Computed values

| Crystal | Space group | Case | Functional | Remark | Calculated band gap [eV] | observed |
|---|---|---|---|---|---|---|
| Sr4BiTe2Br | I4/mmm | - | r2SCAN+D3(BJ)-ATM | - | 1.31 | - |
| SrZnO2 | Pna2_1 | (010) face, t_film = 10.8 Å | optPBE-vdW | - | 1.94 | SrZnO2 (Pnma): band gap = 3.95 eV (nanostructure, optical absorption edge) |
| CsSnF2Br | Cm | - | HSE12s | - | 3.77 | - |
| BaSrAu4 | P6/mmm | (11-20) face, t_film = 7.1 Å | DFT-HSE06 | - | 0.00 | - |
| FeNi2 | I4_1/amd | (101) face, t_film = 10.3 Å | DFT-PBEsol | - | 0.00 | - |
| Cd2Zn3Hg3S6Se2 | P1 | - | PBE0 | - | 2.22 | - |
| Cd6S2SeTe3 | Cm | - | revPBE0 | - | 1.99 | - |
| Al5As3Sb2 | Cm | (010) face, t_film = 6.2 Å | HSEsol | - | 0.76 | - |
| SrHOI | P6_3mc | (11-20) face, t_film = 6.3 Å | HISS | - | 5.17 | - |
| GaAl2P2Sb | I-4m2 | (100) surface, 10.0 Å film | DFT-HSE06 | - | 1.00 | - |
| RhCoCuAl3 | Amm2 | (010) face, t_film = 10.4 Å | DFT-HSE06 | - | 0.00 | - |
| Sc4Au3In | R-3m | (11-20) face, t_film = 4.8 Å | DFT-HSE06 | - | 0.00 | - |
| CrRh3 | P63/mmc | (0001) surface, 4.2 Å film | mBEEF | doubtful | 0.00 | - |
| MgAg2SiSSe3 | Cm | - | DFT-HSE06 | - | 1.89 | - |
| LiRuO3 | Pnma | - | DFT (LDA) | - | 0.00 | - |
| CoNiPt2Se8 | P1 | - | DFT-HSE06 | - | 0.00 | - |
| GdP | - | (001) film, about 8 Å thick, with La for the outermost Gd | DFT-HSE06 | - | 0.00 | - |
| Ag2Au6InSb | C2 | - | DFT-HSE06 | - | 0.00 | - |
| Au2Cu8Si | C2/m | (100) face, t_film = 19.0 Å | DFT-HSE06 | - | 0.00 | - |
| CoNiCu2 | R-3m | - | DFT-HSE06 | - | 0.00 | - |
| TaCo4Ga3 | I4/mmm | (100) face, t_film = 8.2 Å | DFT-PBEsol | - | 0.00 | - |
| FeCoPt | I4mm | (100) face, t_film = 6.7 Å | HSE12s | - | 0.00 | - |
| MgCd2S3 | Cmc2_1 | (010) face, t_film = 10.6 Å | DFT-HSE06 | - | 3.01 | - |
| CaPtPdIn | F-43m | (110) face, t_film = 7.1 Å | DFT-r2SCAN | - | 0.00 | - |